| Compound | Symmetry | Case | measured | Theory | Volume [Å³/atom] |
|---|---|---|---|---|---|
| WCsCl₆ | C2/c, #15 | - | volume 28.68 Å³/atom (diffraction) | r2SCAN+U+rVV10 | 27.8 |
| HfBeSe | R3̄m, #166 | spin-unpolarized | - | r2SCAN | 19.4 |
| BeH2 | I-42d | - | BeH2 (Ibam): volume 8.09 Å³/atom (diffraction) | PBE | 8.2 |
| Ga₂Co₄MnMo | P4/mmm, #123 | - | - | r2SCAN | 12.3 |
| Ba2AuAlSi2 | P-6m2 | - | - | r2SCAN | 27.8 |
| BiLaOSe₂ | R3̄m, #166 | - | - | r2SCAN+rVV10 | 24.9 |
| Pb₃CdRh₂Th₃ | P6₃mc, #186 | - | - | r2SCAN | 27.1 |
| TaThON₂ | Pnma, #62 | - | - | r2SCAN | 13.1 |